Calculated properties

We ran optB86b-vdW on WSeS (P-6m2) and found that its magnetic moment per atom is 0.00 Bohr magnetons per atom.
When Nb3Na2RbO9 (#8) is calculated with r2SCAN+rVV10, the magnetic moment per atom is 0.00 Bohr magnetons per atom.
When Li2Ge (#63) is calculated with r²SCAN, the magnetic moment per atom is 0.00 Bohr magnetons per atom.
When Th3InN (Pm-3m) is calculated with r²SCAN, the magnetic moment per atom is 0.00 Bohr magnetons per atom.
We ran r²SCAN on CrSBr (P42/mmc) and found that its magnetic moment per atom is 1.00 Bohr magnetons per atom. When CrSBr (orthorhombic layered van der Waals, Pmmn) is measured, the saturation moment per atom is 0.9167 μB (single crystal, in a saturating field, magnetization).
We ran r²SCAN on Pt5MgAs (#123) and found that its magnetic moment per atom is 0.00 Bohr magnetons per atom.
We ran r²SCAN on beryllium tungstate (#13) and found that its magnetic moment per atom is 0.00 Bohr magnetons per atom.
We ran r2SCAN+rVV10 on RhPb2 (I4/mcm) and found that its magnetic moment per atom is 0.00 Bohr magnetons per atom.
When Mg2SeS (P-4m2) is calculated with r²SCAN, the magnetic moment per atom is 0.00 Bohr magnetons per atom.
We ran r2SCAN+D4 on γ-NH4I and found that its magnetic moment per atom is 0.00 Bohr magnetons per atom.
We ran r²SCAN on Li4Pd3Ag (P-6m2) and found that its magnetic moment per atom is 0.00 Bohr magnetons per atom.
When CrNa2As (#63) is calculated with r2SCAN+rVV10, the magnetic moment per atom is 0.00 Bohr magnetons per atom.
We ran r²SCAN on Rh2VB2 (#144) (remark: the magnetic order is undecided) and found that its magnetic moment per atom is 0.00 Bohr magnetons per atom.
We ran GGA-PBEsol on phosphoryl nitride (#46) and found that its magnetic moment per atom is 0.00 Bohr magnetons per atom.
When Bi5Ni3K (#183) is calculated with r²SCAN, the magnetic moment per atom is 0.00 Bohr magnetons per atom.
We ran r2SCAN+rVV10 on Sn4SrTe5 (#87) and found that its magnetic moment per atom is 0.00 Bohr magnetons per atom.